DFT results

Calculations on Lu2ScAlO6 [C2/m] (uniaxial strain ε = -1.5% along [010]) with r2SCAN+D3(BJ)-ATM yield a directionally averaged hole effective mass (harmonic mean) of 1.236 m₀.
With r2SCAN meta-GGA, we obtain for B3 MgSe ([001], [110] shear strain component = +3.38%) a directionally averaged hole effective mass (harmonic mean) of 0.598 m₀, a strain energy of 2.447 meV/atom and a σ_shear of 0.884 GPa.
Calculations on MgO [Pm-3m] (at 16 GPa) with LMBJ yield a directionally averaged hole effective mass (harmonic mean) of 1.095 m₀.
Calculations on Ca2Y2O4IBr [P4mm] with DFT (PBEsol) (remark: doubtful) yield a directionally averaged hole effective mass (harmonic mean) of 1.534 m₀.
With r2SCAN+rVV10, we obtain for h-BN [P63/mmc] (remark: doubtful) a directionally averaged hole effective mass (harmonic mean) of 1.006 m₀.
Calculations on YTiTaO6 [P42nm] with DFT (PBEsol) yield a directionally averaged hole effective mass (harmonic mean) of 2.576 m₀.
With DFT (PBEsol), we obtain for Cu2CdSiS3Te [Cm] (remark: doubtful) a directionally averaged hole effective mass (harmonic mean) of 0.718 m₀.
Calculations on C8H12N4 [P-1] with rVV10 (remark: doubtful) yield a directionally averaged hole effective mass (harmonic mean) of 7.378 m₀.
Calculations on CB4Cl6O [R3m] (+1.5% shear strain between [0001] and [11-20]) with r2SCAN+D3(BJ) (remark: doubtful: the result may have an error that comes from the set-up or the analysis) yield a directionally averaged hole effective mass (harmonic mean) of 6.172 m₀.
With DFT (PBEsol), we obtain for ZnLi2SiTe4 [I-42m] (remark: doubtful) a directionally averaged hole effective mass (harmonic mean) of 0.812 m₀.
Calculations on FeSi2 [Cmce] ((100) in-plane biaxial strain of -3%) with HSE06 hybrid DFT (remark: doubtful) yield a directionally averaged hole effective mass (harmonic mean) of 0.723 m₀. Experiment gives unstrained FeSi2 (Cmce) a hole mass of 0.9 m_e (multi-band fit to Udono's measured conductivity).
Calculations on ordered Ga0.875Al0.125N [Cm] (at 2 GPa) with mBJ yield a directionally averaged hole effective mass (harmonic mean) of 0.602 m₀.
Calculations on SeO2 [Pmc2_1] ((010) in-plane biaxial strain of -1%) with GAM yield a directionally averaged hole effective mass (harmonic mean) of 1.886 m₀ and a median of the energy distribution of optical transitions of 6.953 eV.
Calculations on LiGaSe2 [Ibam] with SCAN yield a directionally averaged hole effective mass (harmonic mean) of 0.521 m₀.
With DFT (PBEsol), we obtain for ordered ZnSe0.2Te0.8 [I-4] a directionally averaged hole effective mass (harmonic mean) of 0.190 m₀, a Hill-averaged shear modulus G_H of 24.99 GPa, a Young's modulus E in the Hill approximation of 64.82 GPa, an elastic stiffness constant C11 of 80.99 GPa and an elastic stiffness constant C12 of 36.27 GPa.
Calculations on Kr [Fm-3m] (at 2 GPa) with DFT-LDA (remark: doubtful) yield a directionally averaged hole effective mass (harmonic mean) of 1.055 m₀.